Calculated properties

DFT (PBEsol) run on TiO2 (titania) in P4_2/mnm, on the lattice of ZrO2 finished: mean NN distance = 2.067 angstrom, mean Ti-site bond distance (CN = 6) = 2.095 angstrom
PET-OMat-S (machine-learned potential) run on VSnTe4, ultrathin sheet finished: ΔHf = -0.2 eV/atom
DFT (PBEsol) run on Ti2HfCN2 in Immm finished: D(E) averaged from about 0.4 eV below to about 0.4 eV above EF = 0.322 states/eV per atom, relative energy E_rel (reference: Imm2 ordering) = 3.373 meV atom⁻¹
rev-vdW-DF2 run on MnPS3 (manganese phosphorus trisulfide) in C2/m (remark: not the ground state) finished: largest local spin magnetic moment μ_spin = 4.228 Bohr magnetons [experimental value: ordered moment 4.43 μB (for Mn, by neutron diffraction)]
DFT-LDA run on L12 Fe3Ga in Pm-3m, -0.8% uniaxial strain along [001] finished: magnetic moment = 1.6 μ_B/atom
DFT (PBE) run on SrCa2F6 in P-3m1 (remark: without LO-TO splitting) finished: maximum zone-center phonon frequency (no LO-TO splitting) = 387 cm-1
r2SCANh run on tetragonal perovskite LiLaTi2O6 finished: theoretical electronic band gap = 3.2 eV
r2SCAN meta-GGA run on NaVO2 in R-3m, +3% biaxial strain in the (001) plane (remark: not the ground state) finished: largest local spin magnetic moment μ_spin = 1.858 Bohr magnetons [experimental value: unstrained NaVO2 (C2/m): ordered moment 0.98 μB (powder, for V)]